Calculated properties

LiGeP (P3m1); LDA; average volume per atom: 18 Å3/atom
intermetallic FePd<sub>7</sub> (Fm-3m); r²SCAN+rVV10; average volume per atom: 14 Å3/atom
barium strontium calcium arsenide (BaSrCaAs<sub>2</sub>) (Cmc2<sub>1</sub>); PET-OMAD-S (machine-learned potential); average volume per atom: 33 Å3/atom
hafnium aluminum boride (HfAlB<sub>4</sub>) (P6/mmm), 2 + 2 superlattice; PBEsol; average volume per atom: 9 Å3/atom
intermetallic Nb<sub>2</sub>VRh (P4/mmm); WC; average volume per atom: 15 Å3/atom
C2S (Fddd); PBEsol; average volume per atom: 13 Å3/atom [observed: Ca2SiO4 (P21/c): volume = 12.38 Å³/atom (diffraction)]
Cs<sub>2</sub>PoBr<sub>6</sub> (Fm-3m); rMS-RPBEl; average volume per atom: 48 Å3/atom [observed: volume = 36.87 Å³/atom (diffraction)]
hexagonal InGaO3 (P63/mmc), +1.6% biaxial strain in the (11-20) plane; PET-OMat-S (machine-learned potential); average volume per atom: 12 Å3/atom [observed: unstrained InGaO3 (P63/mmc): volume = 11.42 Å³/atom (diffraction)]
intermetallic Sc<sub>2</sub>AgGa (Fm-3m); r2SCAN; average volume per atom: 19 Å3/atom
ordered In<sub>0.2</sub>Al<sub>0.8</sub>As<sub>0.2</sub>Sb<sub>0.8</sub> (R3m); HSE06; average volume per atom: 29 Å3/atom
Cs<sub>3</sub>ClBr<sub>2</sub> (P-3m1); TM; average volume per atom: 45 Å3/atom
GaAl<sub>2</sub>P<sub>2</sub>As (I-4m2), +1.5% biaxial strain in the (001) plane; r2SCAN; average volume per atom: 22 Å3/atom
gadolinium yttrium oxide (Gd<sub>3</sub>YO) (Pm-3m), at 0.5 GPa; r2SCAN; average volume per atom: 26 Å3/atom
intermetallic WCoRu (Imm2); r2SCAN; average volume per atom: 14 Å3/atom
ordered In<sub>0.75</sub>Al<sub>0.25</sub>Sb (Pm); CHGNet 0.3.0 (machine-learned potential); average volume per atom: 35 Å3/atom
strontium lanthanum tantalum oxide (Sr<sub>2</sub>LaTaO<sub>6</sub>) (R-3); r2SCAN; average volume per atom: 15 Å3/atom